| crystal | symmetry | lab value | functional | result |
|---|---|---|---|---|
| Cd3Se3O10 | P21 | band gap 4.39 eV (298 K, UV-vis diffuse reflectance) | HSE06@PBE | calculated minimum direct band gap 4.946 eV |
| MoReS4 | Cm | - | rev-vdW-DF2 | lattice parameter a 12.42 Å; length of lattice vector b 3.136 Å; lattice constant c 5.498 Å; theoretical density 6.437 g/cc; mean nearest-neighbour distance 2.395 Å; lattice parameter β (conventional cell) 98.61 degrees |